DFT results

According to hybrid DFT (HSE06), KBaGaTe5 (I4/mcm) has a calculated band gap of 1.02 eV.
According to r²SCAN with spin-orbit coupling, CaCuP (P63/mmc) has a spin splitting at the valence edge in r2SCAN of 0.000 meV, a Rashba coefficient of the valence edge in r2SCAN of 0.00 eV Å, a spin splitting at the conduction edge in r2SCAN of 0.000 meV, a Rashba coefficient of the conduction edge in r2SCAN of 0.00 eV Å and a valley splitting of the valence edge in r2SCAN of 0.000 meV.
At the r²SCAN+rVV10 level, Ta2CCl2 (P-3m1) shows a density of 8.76 g/cm³, a cohesive energy of 6.54 eV/atom and a states at Fermi level of 0.297 per eV per atom.
According to hybrid DFT (HSE06), HoBi (Fm-3m) (remark: 4f levels left out) has a calculated band gap of 0.00 eV. In the lab, it shows a band gap of 0 eV (metallic, no gap).
At the r²SCANh level, Mg4ZnO5 (R-3m) shows a volume of 9.3 Å³/atom.
According to DFT-PBE, PbO2 (P-62c) has a net magnetic moment of 0.00 μB/atom.
At the DFT (r2SCAN) level, Ba2LaNbO6 (Fm-3m) shows a net magnetic moment of 0.00 μB/atom.
According to DFT-PBE, Mg2(PO4)(OH) (P-1) has a calculated least direct gap of 4.82 eV.
According to DFT (r2SCAN), EuGeO3 (Pm-3m) (remark: the magnetic order is undecided) has a net magnetic moment of 1.36 μB/atom.
According to PBEsol+DMFT at 600 K with a fixed double counting, Fe3NiN (Pm-3m) (double counting: fixed, kelvin: 600) has a magnetic ions' share of the states at the poorer edge of the gap by DMFT, taken as 0 if there is no gap or a wide band sets it of 0.0 %.
At the r²SCAN+U level, Cr2SiO4 (Fddd) shows a spin polarisation of a current along its best direction of 0.0 %, a largest altermagnetic splitting of 0.00 eV, a mean altermagnetic splitting of 0.000 eV and a lead of the best altermagnetic order over the best other of -2.4 meV per magnetic atom.
According to r²SCAN+rVV10, Li2NiCl6 (P-31m) has a volume of 18.7 Å³/atom.
At the DFT (r2SCAN) level, Na2GeRuO6 (C2/c) shows a density of 4.42 g/cm³, an energy above competing phases of 60 meV/atom and a cohesive energy of 4.45 eV/atom.
According to DFT (r2SCAN), Na2TiTeO6 (P-31c) has a density of 4.23 g/cm³, an energy above competing phases of 18 meV/atom and a cohesive energy of 4.73 eV/atom.
At the DFT (r2SCAN) level, CsZnGaS3 (P2221) shows a density of 4.17 g/cm³ and a cohesive energy of 3.37 eV/atom.
According to DFT (r2SCAN), ordered Ba0.5Sr0.5SiO3 (C2/c) has a volume of 14.5 Å³/atom.
At the r²SCAN+rVV10 level, SrV2O6 (Cmc21) (no spin) shows a formation energy of -2.83 eV/atom.
According to r²SCANh, Cs2Ti(TeO3)3 (P63/m) has a calculated least direct gap of 3.89 eV, a calculated band gap with spin-orbit coupling of 3.78 eV, a density of 4.50 g/cm³ and an energy above competing phases of 32 meV/atom.
At the DD-r²SCANH with spin-orbit coupling level, Rb2HfOF4 (P4/mmm) shows a calculated band gap of 9.35 eV.
At the DFT (r2SCAN) level, Li5In4 (P-3m1) shows a density of 4.72 g/cm³, an energy above competing phases of -9 meV/atom, a cohesive energy of 2.32 eV/atom and a states at Fermi level of 0.15 per eV per atom.
At the r²SCAN+rVV10 level, ilmenite NaBiO3 (R-3) shows a density of 6.61 g/cm³, an energy above competing phases of -11 meV/atom and a cohesive energy of 3.77 eV/atom. When it is measured, the density is 6.5 g/cm³ (given as relative density).
According to rVV10, Cs4SnF6 (Imm2) has a density of 4.47 g/cm³.
At the r²SCAN+rVV10 level, ordered PtTe1.5Se0.5 (P-3m1) shows a formation energy of -0.41 eV/atom.
According to DFT-PBE, Li3Mg3GaGe2 (P-62m) has a formation energy of -0.25 eV/atom.